{"compound": "Lu4BiSbS4", "space_group": "#123", "method": "DFT-PBEsol", "volume [Å³/atom]": 25}
{"compound": "Ti2Co4CuRh", "space_group": "P4/mmm", "system": "at 10 GPa", "method": "DFT-r2SCAN", "remark": "doubtful", "volume [Å³/atom]": 12}
{"compound": "V4InAlC2", "space_group": "#187", "system": "external pressure of 6 GPa", "method": "DFT-r2SCAN", "volume [Å³/atom]": 12}
{"compound": "IF5 (iodine pentafluoride)", "space_group": "#36", "system": "biaxially strained by +1% in the (001) plane", "method": "r2SCAN+D3(BJ)", "volume [Å³/atom]": 16, "experiment": "unstrained IF5 (C2/c): volume = 15.91 Å³/atom (diffraction)"}
{"compound": "Ni2Pd4Ge3", "space_group": "#38", "method": "DFT-r2SCAN", "volume [Å³/atom]": 14}
{"compound": "ZnHg4Se2Te3", "space_group": "Cm", "method": "Stillinger-Weber (force field)", "volume [Å³/atom]": 30}
{"compound": "Zr8C4S", "space_group": "P-4m2", "method": "DFT-r2SCAN", "volume [Å³/atom]": 17}
{"compound": "BaPb3", "space_group": "#166", "method": "PET-OMAD-S (machine-learned potential)", "volume [Å³/atom]": 33}
{"compound": "InGa2TeSe2", "space_group": "#156", "method": "rev-vdW-DF2", "volume [Å³/atom]": 28}
{"compound": "Rb2Sb2SSe3", "space_group": "#1", "method": "DFT-PBEsol", "volume [Å³/atom]": 35}
{"compound": "ZnTe (zinc telluride)", "space_group": "#160", "method": "DFT-HSE06", "volume [Å³/atom]": 29, "experiment": "ZnTe (F-43m): volume = 28.08 Å³/atom (diffraction)"}
{"compound": "Ag2MnWO6", "space_group": "#146", "method": "DFT-r2SCAN", "volume [Å³/atom]": 13}
{"compound": "Hf4FeCu3", "space_group": "#47", "system": "biaxially strained by +0.8% in the (001) plane", "method": "DFT-PBEsol", "volume [Å³/atom]": 16}
{"compound": "TiMo5Al2", "space_group": "#115", "method": "SevenNet-l3i5 (machine-learned potential)", "volume [Å³/atom]": 15}
{"compound": "YbMn2Ga2", "space_group": "#139", "method": "DFT-PBEsol", "remark": "not the ground state", "volume [Å³/atom]": 17}
{"compound": "Rb3AsS4 (rubidium tetrathioarsenate)", "space_group": "#217", "method": "DFT-PBEsol", "volume [Å³/atom]": 31}
{"compound": "Nb4FeCu3", "space_group": "#123", "method": "DFT-PBEsol", "volume [Å³/atom]": 14}
{"compound": "TiCrNb16", "space_group": "#12", "method": "DFT-PBEsol", "volume [Å³/atom]": 17}
{"compound": "V5Se4", "space_group": "#87", "system": "uniaxial strain ∥ [100]: +3%", "method": "PET-OMAD-S (machine-learned potential)", "volume [Å³/atom]": 15}
{"compound": "CuSnBiSb", "space_group": "Pm", "method": "MACE-MPA-0 (machine-learned potential)", "volume [Å³/atom]": 32}
{"compound": "KTlCdSnSe4", "space_group": "#23", "method": "revTPSS", "volume [Å³/atom]": 28}
{"compound": "SC16 gallium arsenide", "system": "biaxially strained by +1.6% in the (001) plane", "method": "DFT-HSE06", "volume [Å³/atom]": 22, "experiment": "unstrained GaAs (F-43m): volume = 22.59 Å³/atom (diffraction)"}
{"compound": "In2Au2Al3Sb7", "space_group": "#160", "method": "DFT-PBEsol", "volume [Å³/atom]": 30}
{"compound": "Mg2GeO4 (magnesium orthogermanate)", "space_group": "#139", "method": "MACE-MPA-0 (machine-learned potential)", "volume [Å³/atom]": 11, "experiment": "Mg2GeO4 (Fd-3m): volume = 10.01 Å³/atom (diffraction)"}
{"compound": "Sn3GeSi2", "space_group": "I-4m2", "method": "PET-OMat-S (machine-learned potential)", "volume [Å³/atom]": 29}
{"compound": "Sr2CaIrO6", "space_group": "P21/c", "method": "DFT-r2SCAN", "remark": "not the ground state", "volume [Å³/atom]": 14}
{"compound": "CrV2MoN4", "space_group": "#164", "method": "DFT-PBEsol", "volume [Å³/atom]": 9}
{"compound": "K2HgCl4", "space_group": "#12", "method": "DFT-PBEsol", "volume [Å³/atom]": 29, "experiment": "K2HgCl4 (Pnma): volume = 30.60 Å³/atom (diffraction)"}
{"compound": "Pt2In", "space_group": "#139", "system": "external pressure of 15 GPa", "method": "DFT-PBEsol", "volume [Å³/atom]": 15}
{"compound": "Sn2SiGe3Se12", "space_group": "#1", "method": "DFT-r2SCAN", "volume [Å³/atom]": 29}
{"compound": "HfZrMoTiO8", "space_group": "#16", "system": "uniaxial strain ∥ [010]: -0.8%", "method": "MACE-MPA-0+D3(BJ) (machine-learned potential)", "volume [Å³/atom]": 11}
{"compound": "Hf4Ni4BiSb3", "space_group": "#42", "method": "r2SCAN+D3(BJ)", "volume [Å³/atom]": 21}